Band gap, by material and method

rock-salt RbCl (Fm-3m). Calculations give 5.55 eV with r²SCAN, 4.84 eV with PBE, 8.01 eV with GW (G0W0@r2SCAN), 7.78 eV with GW (G0W0@PBE), 4.85 eV with LDA, 4.89 eV with PBEsol, 6.93 eV with PBE0 and 6.27 eV with HSE06. Experiment gives 8.3 eV and 8.5 eV (rock salt, mostly low-temperature values).

monoclinic In2Ge2O7. Calculations give 3.97 eV with mBJ, 4.53 eV with PBE0, 1.93 eV with LDA, 2.70 eV with r²SCAN, 1.77 eV with PW91, 3.87 eV with HSE06, 1.76 eV with PBE and 3.23 eV with GW (G0W0@PBE). In the lab it is 4.43 eV.

Pd3P (Pnma). Calculations give 0.00 eV with PBEsol, 0.00 eV with PBE, 0.00 eV with revTPSS, 0.00 eV with LDA, 0.00 eV with AM05, 0.00 eV with PW91 and 0.00 eV with r²SCAN. In the lab it is 0 eV (Fe3C type, oP16, a metal, no gap).

Chevrel-phase KMo6S8. Calculations give 0.00 eV with r²SCAN and 0.00 eV with HSE06. Experiment gives 0 eV (Chevrel, a metal, no gap).

β-Rh2O3. Calculations give 0.94 eV with r²SCAN, 1.58 eV with DD-r2SCANH with spin-orbit coupling, 2.40 eV with HSE06 and 2.47 eV with DD-RSH-CAM with spin-orbit coupling. In the lab it is 1.2 eV (III).

4H-ZnS. Calculations give 3.12 eV with GW (G0W0@PBE), 3.08 eV with GW (G0W0@PBEsol), 2.00 eV with LDA, 3.99 eV with PBE0, 3.41 eV with HSE06, 3.80 eV with mBJ, 2.76 eV with r²SCAN and 2.05 eV with PBE. Experiment gives 3.85 eV (4H).

YRu2 (P63/mmc). Calculations give 0.00 eV with PBE, 0.00 eV with AM05, 0.00 eV with HSE06, 0.00 eV with r2SCAN+SOC, 0.00 eV with LAK, 0.00 eV with PBEsol, 0.00 eV with r²SCAN and 0.00 eV with MS1. Measurements give 0 eV (C14, a metal, no gap).

WSe2 (P63/mmc). Calculations give 1.21 eV with HSE06+D3, 1.01 eV with an optimally tuned hybrid with spin-orbit coupling and 1.47 eV with PBE. Experiment gives 1.2 eV (indirect), 1.3 eV (2H, time-resolved ARPES), 1.25 eV (an indirect gap, at an unstated temperature) and 1.22 eV (indirect).